## Ta3AgAu2Zn6 (Cmmm, orthorhombic)
r2SCAN results
volume: 15.7 Å³ per atom

## WCo3 (P-6m2, hexagonal)
r2SCAN results
remark: doubtful
volume: 12.3 Å³ per atom
measured: WCo3 (P63/mmc): volume = 11.69 Å³/atom (diffraction)

## In3AuO6 (P-1, triclinic), external pressure of 2 GPa
r2SCAN results
volume: 12.3 Å³ per atom

## Ir5CoNi2 (I4/mmm)
SOGGA results
volume: 12.8 Å³ per atom

## HfTi4MoSi4 (P4/m, tetragonal)
PBEsol results
volume: 15.0 Å³ per atom

## MgScTi4Co6 (I4/mmm), at 15 GPa
CHGNet 0.3.0 (machine-learned potential) results
volume: 12.4 Å³ per atom

## Pt5ZnP (P4/mmm), at 10 GPa
r2SCAN results
volume: 14.5 Å³ per atom

## NaBaP (F-43m, cubic)
PET-OMAD-S (machine-learned potential) results
volume: 31.9 Å³ per atom
measured: NaBaP (P-62m): volume = 28.37 Å³/atom (diffraction)

## Co2Mg3 (P-3m1)
r2SCAN results
remark: doubtful
volume: 17.8 Å³ per atom

## Mg2Pb3S3Se2 (Imm2, orthorhombic), external pressure of 2 GPa
PBEsol results
volume: 23.0 Å³ per atom

## La3Fe2O3P2 (I4/mmm, tetragonal)
PBEsol results
volume: 14.7 Å³ per atom

## C4H4As8 (P21/c, monoclinic)
r2SCAN+D3(BJ)-ATM results
volume: 18.1 Å³ per atom